Calculated properties

AlIn2GaP4 in Pm, #6 was studied in GGA-PBEsol, where its atomic volume equals 22.7 A^3/atom.
ScInS3 in Cm, #8 was studied in PET-OMat-S (machine-learned potential), where its atomic volume equals 22.6 A^3/atom.
CsKS3 in Cmc21, #36 was studied in PBEsol+D3, where its atomic volume equals 27.9 A^3/atom.
Within GGA-PBEsol, HP3-silicon disulfide is found to have an atomic volume of 21.5 A^3/atom. Measurements on it find a volume of 21.34 Å³/atom (diffraction).
Within PET-MAD-S 1.6 (machine-learned potential), Cu2GeSe3 in Cc is found to have an atomic volume of 21.6 A^3/atom. As measured, it has a volume of 21.48 Å³/atom (293 K, diffraction).
Sn2GePb in C2, #5 was studied in GGA-PBE, where its atomic volume equals 35.0 A^3/atom.
HfSiC2 in P3m1 was studied in GGA-PBEsol, where its atomic volume equals 13.0 A^3/atom.
Within GGA-PBEsol, V2TaNbO8 in Imm2, #44 is found to have an atomic volume of 10.8 A^3/atom.
Ge3Sb2S3Te3 in Cm, #8 was studied in r2SCAN meta-GGA, where its atomic volume equals 28.4 A^3/atom.
Within r2SCAN meta-GGA, ordered Si0.5Ge0.5 in Cmc21, #36 is found to have an atomic volume of 21.3 A^3/atom.
Within GGA-PBEsol, ordered In0.2Ga0.8 in P4/nbm, #125 is found to have an atomic volume of 20.3 A^3/atom.
Within GGA-PBEsol, ordered Mg0.4Zn0.6S in R3m, #160 is found to have an atomic volume of 20.5 A^3/atom.
Within PET-MAD-S 1.6 (machine-learned potential), Al2CS in R3m, #160 is found to have an atomic volume of 15.9 A^3/atom.
Within PBE+D3(BJ), Ta2WMoS8 in Cm is found to have an atomic volume of 17.8 A^3/atom.
Within rSCAN, C in Ia-3 is found to have an atomic volume of 5.5 A^3/atom. In experiments on C (Fd-3m), the volume is 5.67 Å³/atom (diffraction).
Within SevenNet-0 (machine-learned potential), ordered SnAs0.75P0.25 in Pm-3m, #221 is found to have an atomic volume of 24.0 A^3/atom.
Bi2SeSCl2 in Pmc21, #26 was studied in MACE-MPA-0+D3(BJ) (machine-learned potential) (remark: doubtful: it relaxed to a cell whose proportions differ from the given one's by over 8%), where its atomic volume equals 27.3 A^3/atom.
Within PBE+D3(BJ), bismuth(III) telluride in R-3m, #166 is found to have an atomic volume of 33.6 A^3/atom. As measured, Bi2Te3 (R-3m) has a volume of 33.95 Å³/atom (diffraction).
Within PET-OMat-S (machine-learned potential), Ag3Pd in Pm-3m, #221 is found to have an atomic volume of 17.1 A^3/atom.
ordered Hf0.8Zr0.2S2 in C2/m, #12 was studied in PBE+D3(BJ), where its atomic volume equals 21.6 A^3/atom.
Within PET-MAD-S 1.6 (machine-learned potential), NbMo2 in Fmmm, #69 is found to have an atomic volume of 16.4 A^3/atom.
Within PET-MAD-S 1.6 (machine-learned potential), InBP2 in R3m, #160 is found to have an atomic volume of 18.2 A^3/atom.
Within SevenNet-0 (machine-learned potential), BST50 in Fm-3m, #225 is found to have an atomic volume of 12.7 A^3/atom.
sodium cuprate(III) in C2/m, #12 was studied in MACE-MPA-0 (machine-learned potential), where its atomic volume equals 12.3 A^3/atom. Experiment gives NaCuO2 (C2/m) a volume of 11.44 Å³/atom (diffraction).
Sc3Ga5BAl3N12 in P31m, #157 was studied in DFT-LDA, where its atomic volume equals 11.0 A^3/atom.
SnSi2HfO8 in Pmmm was studied in GGA-PBEsol, where its atomic volume equals 10.1 A^3/atom.
Within GGA-PBEsol, Cs2AgVO4 in Cmc21, #36 is found to have an atomic volume of 20.1 A^3/atom.
Within PET-MAD-S 1.6 (machine-learned potential), chalcopyrite MgSiN2 in I-42d is found to have an atomic volume of 10.6 A^3/atom.
Within PET-MAD-S 1.6 (machine-learned potential), RbGaF4 in I-4m2, #119 is found to have an atomic volume of 17.4 A^3/atom.
Within PET-OMat-S (machine-learned potential), Ni8Al4Bi3Sb in Cm, #8 is found to have an atomic volume of 15.6 A^3/atom.
La2GaAlO6 in I4/m, #87 was studied in SevenNet-l3i5 (machine-learned potential), where its atomic volume equals 11.6 A^3/atom.
Within PET-OMAD-S (machine-learned potential), CdSiCS in P3m1, #156 is found to have an atomic volume of 15.4 A^3/atom.